Simulation summary

compound; space group; system; observed; theory; remark; result
Cl8I3Sb; P-1; -; -; PBE+D3(BJ); doubtful; "mean electronic relative permittivity 4.548; long-wavelength refractive index (mean over directions) 2.133"
Co2Ni2SiGe3; Pm; -; -; PET-OMat-S (machine-learned potential); without LO-TO splitting; highest zone-center phonon frequency 372 cm-1
Ba2NbS6Sb; P-3m1; -; -; PET-MAD-S 1.6 (machine-learned potential); -; formation energy -1.44 eV/atom
CaMgMn; Pnma; -; -; PBE; -; largest spin moment on one atom 3.820 μB
cubic indium arsenide; F-43m; biaxially strained by -1% in the (001) plane; unstrained InAs (F-43m): volume = 27.79 Å³/atom (diffraction); PBE+D3(BJ); -; volume 28.4 Å³/atom
B2 CuZn; -; -; -; PET-OMat-S (machine-learned potential); without LO-TO splitting; highest zone-center phonon frequency 195 cm-1
AgGa; R-3m; -; AgGa (Pm-3m): volume = 15.94 Å³/atom (diffraction); MACE-MPA-0 (machine-learned potential); -; volume 17.7 Å³/atom
silver tantalate; R-3c; -; -; PBEsol; -; "mean electronic relative permittivity 6.995; long-wavelength refractive index (mean over directions) 2.645"
h-ScN; P63/mmc; -; ScN (Fm-3m): band gap = 0.9 eV; HSE06; -; calculated band gap 1.47 eV
c-boron phosphide; -; -; Poisson's ratio = 0.15 (polycrystal, derived from nanoindentation modulus and X-ray bulk modulus), Vickers hardness = 3500 kgf/mm² (microhardness), Debye temperature = 985 K; PBE; -; "Poisson's ratio (Hill average) 0.123; Vickers hardness (empirical estimate) 24.54 GPa; longitudinal speed of sound in a polycrystal 11.32 km/s; transverse speed of sound in a polycrystal 7.421 km/s; elastic Debye temperature 1064 K"
Sb2Te3; Pnma; +3% biaxial strain in the (100) plane, other dimensions held; -; r2SCAN0; -; calculated smallest direct gap 1.694 eV
costibite (cobalt antimony sulfide); -; -; volume = 17.15 Å³/atom (diffraction); PBEsol; -; volume 16.5 Å³/atom
AlCoNiTa; P4mm; -; -; PBE; -; "density of states within about 0.2 eV of the Fermi level 0.674 states/eV per atom; mean Fermi velocity 3.552 10⁵ m/s"
GaGdPd2; Pnma; -; -; PBE+U; -; volume 19.0 Å³/atom
La2TiO5; Pnma; -1% biaxial strain in the (010) plane; unstrained La2TiO5 (Pnma): volume = 15.32 Å³/atom (diffraction); PBEsol; -; volume 14.9 Å³/atom
GaAs; P63mc; on the lattice of InAs; -; CHGNet 0.3.0 (machine-learned potential); -; lowest optical phonon at the zone centre (negative if imaginary) 64.40 cm⁻¹
Co6NbTa; P4/mmm; +2% strain along [100], no Poisson relaxation; -; LDA; -; "density of states within about 0.2 eV of the Fermi level 1.038 states/eV per atom; energy relative to the unstrained cell 6.622 meV/atom; uniaxial stress, positive in tension 8.489 GPa"
wurtzite cadmium telluride; P6_3mc; -; CdTe (P63mc): band gap = 1.47 eV (film, UV-Vis absorption); HSE06@PBE; -; calculated band gap 1.49 eV
S2Se4Sn3; P3m1; +1.5% strain along [1-100], no Poisson relaxation; -; PBE+D3(BJ); -; calculated band gap 0.55 eV
Bi2Y; Cmce; shear strain of +1.8% between the [001] and [100] directions; -; PBE; -; "density of states within about 0.4 eV of the Fermi level 0.425 states/eV per atom; energy relative to the unstrained cell 0.356 meV/atom; shear stress 0.196 GPa"
wurtzite zinc oxide; -; -; shear modulus = 45 GPa (hexagonal, 293 K, polycrystal average from single-crystal data), Young's modulus = 125 GPa (polycrystal, 298 K), C11 = 206 GPa (wurtzite, 298 K), C12 = 121 GPa (wurtzite), C13 = 105.1 GPa (single crystal, 300 K); PBEsol; -; "shear modulus (Hill average) 40.71 GPa; Young's modulus (Hill average) 111.7 GPa; elastic constant C11 204.7 GPa; elastic constant C12 124.3 GPa; elastic constant C13 110.3 GPa"
C4NbTa3; Cmmm; under uniaxial strain of -3% in the [010] direction; -; PBE; -; "lattice constant a 6.362 Å; lattice constant b 8.680 Å; lattice constant c 3.186 Å; density 12.91 g/cm³; mean distance to the nearest neighbour 2.168 Å; shortest distance from C to its first shell of neighbours 2.164 Å"
AgSn2; I4/mmm; -; -; PBE; -; volume 24.3 Å³/atom
Co2Fe3Pd; P4/mmm; cell parameters taken from Fe3Co2Ni; -; PBE; -; net magnetic moment 1.99 μB/atom